manganese(II) telluride (space group P63/mmc, no. 194), +1.2% (0001) biaxial strain by SevenNet-0 (machine-learned potential) → total energy per atom referenced to zero strain 1.451 meV/atom, mean biaxial stress (tension positive) 0.815 GPa
Pt2AgCu5 (space group Cmmm, no. 65) by revTPSS (remark: doubtful: it includes the strain energy of another functional's geometry) → formation energy per atom -0.1 eV/atom
BeCo2Ge (space group Fm-3m, no. 225) by MACE-MPA-0 (machine-learned potential) → formation energy per atom -0.3 eV/atom
ZrHfSiGe (space group Pm, no. 6), lattice fixed to that of ZrTiSiGe by revPBE → D(E) averaged from about 0.2 eV below to about 0.2 eV above EF 0.209 states/eV per atom
Ru3Rh2Al5 (space group P4/mmm, no. 123) by DFT-PBEsol → cell volume per atom 13 Å3/atom
hexagonal gadolinium(III) oxide, -4.5% axial strain along [1-100] at fixed cross-section by DFT-PBEsol → minimum optical phonon frequency ω_min at the Γ point (imaginary modes negative) 107.5 1/cm
HgCd3S3Se (space group P3m1) by DFT-PBE → minimum optical phonon frequency ω_min at the Γ point (imaginary modes negative) 24.98 1/cm
YLuAl4C4 (space group P4/m, no. 83) by PET-MAD-S 1.6 (machine-learned potential) (remark: without LO-TO splitting) → highest Γ-point phonon frequency 1066 1/cm
ErAuAl (space group F-43m) by DFT-PBE → cell volume per atom 24 Å3/atom
Pb7GeO8 (space group Cm, no. 8) by DFT (r2SCAN) → electron effective mass 0.45 m₀
Ti4NbN5 (space group R-3m, no. 166) by MACE-MPA-0 (machine-learned potential) → cell volume per atom 10 Å3/atom
Na2SnO3 (space group Cmcm) by DFT-PBEsol → volumetric mass density 3.966 g/cc, mean nearest-neighbor separation 2.068 Å, unit-cell parameter a 11.81 Å, b-axis lattice constant 6.733 Å, c-axis length 4.480 Å, average Sn-site bond length (4 nearest neighbors) 2.043 Å
Fe5B2Si (space group I4/mcm, no. 140), -2.4% (001) biaxial strain by LAK → D(E) averaged from about 0.4 eV below to about 0.4 eV above EF 0.459 states/eV per atom, spin polarization near the Fermi level -38.40 %, largest atomic spin magnetic moment 2.605 μ_B
Pt3Pd5Si8 (space group Pm, no. 6) by SevenNet-l3i5 (machine-learned potential) → cell volume per atom 15 Å3/atom
PHF2 (space group P212121, no. 19), -1% (001) biaxial strain by r2SCAN+D3(BJ) → hole effective mass (harmonic mean over directions) 1.089 m₀, total energy per atom referenced to zero strain 0.746 meV/atom, mean biaxial stress (tension positive) -0.349 GPa
Zn4S3Se (space group P3m1, no. 156), +1.5% (11-20) biaxial strain by DFT-PBEsol → low-frequency dielectric constant 10
Ba2CuWO6 (space group Fm-3m, no. 225), shear strain of +3.6% between the [110] and [001] directions by DFT-PBEsol (remark: doubtful) → magnetic moment 0.1 μ_B/atom
SnSi4C5 (space group R3m), at 6 GPa by DFT-PBE → minimum optical phonon frequency ω_min at the Γ point (imaginary modes negative) 98.74 1/cm
BiSbTe3 (space group R3m, no. 160) by DFT (LDA) → elastic stiffness c33 53.69 GPa, elastic stiffness c44 36.36 GPa, ν_VRH 0.246
CsPbI2Br (space group Pmmm), started as P21/m by DFT-PBEsol → formation energy per atom -1.2 eV/atom
Na2NCl (space group P-6m2) by DFT (LDA) → cell volume per atom 17 Å3/atom
Sb3AsSe3 (space group R3m, no. 160), +2.4% axial strain along [1-100] at fixed cross-section by PBE+D3(BJ) → mean nearest-neighbor separation 2.486 Å, shortest bond length from Se to its first coordination sphere 2.406 Å, first-shell Se bond distance (max.) 2.591 Å
MgZnCd2O4 (space group Cmc21), -3.6% biaxial strain in the (010) plane by DFT-PBEsol → calculated band-gap energy 0.5 eV
La2Au4CdGe (space group R-3m, no. 166), +0.8% (10-10) biaxial strain by PET-OMat-S (machine-learned potential) → cell volume per atom 24 Å3/atom
SbB5N6 (space group P-6m2) by RPBE → D(E) averaged from about 0.4 eV below to about 0.4 eV above EF 0.155 states/eV per atom
zinc-blende gallium(III) nitride (space group F-43m, no. 216), under uniaxial strain of +0.75% in the [111] direction by Tersoff (force field) → cell volume per atom 11 Å3/atom; vs experiment: unstrained GaN (P63mc): volume = 11.52 Å³/atom (diffraction)
niobium(IV) carbide (space group P-6m2, no. 187), lattice fixed to that of NbN by MACE-MPA-0 (machine-learned potential) → G_Hill 75.68 GPa, E_VRH 215.6 GPa, elastic stiffness c11 576.2 GPa, elastic stiffness c12 432.9 GPa, elastic stiffness c13 380.7 GPa, elastic stiffness c33 751.7 GPa; vs experiment: unstrained NbC (Fm-3m): Young's modulus = 580 GPa; unstrained NbC (cubic, Fm-3m): shear modulus = 200 GPa (293 K)
TaZrN2 (space group P-6m2, no. 187) by DFT-PBEsol → volumetric mass density 11.28 g/cc, mean nearest-neighbor separation 2.213 Å, unit-cell parameter a 3.037 Å, c-axis length 5.532 Å, average Ta-site bond length (6 nearest neighbors) 2.192 Å
TaWS2Se2 (space group P-6m2), +0.8% uniaxial strain along [11-20] by PBE+D3(BJ) → cell volume per atom 19 Å3/atom
Pb4Sn3Se7 (space group R-3m, no. 166), +1% (0001) biaxial strain by DFT (LDA) → total energy per atom referenced to zero strain 1.246 meV/atom, mean biaxial stress (tension positive) 0.768 GPa
Hf3ZrO8 (space group Amm2, no. 38) by DFT-PBEsol → unit-cell parameter a 3.561 Å, b-axis lattice constant 7.120 Å, c-axis length 10.28 Å, volumetric mass density 9.611 g/cc, mean nearest-neighbor separation 2.061 Å
TlGaSeTe (space group P3m1) by PBE+D3(BJ) → volumetric mass density 6.653 g/cc, mean nearest-neighbor separation 2.672 Å, unit-cell parameter a 4.111 Å, c-axis length 16.40 Å, average Tl-site bond length (4 nearest neighbors) 2.817 Å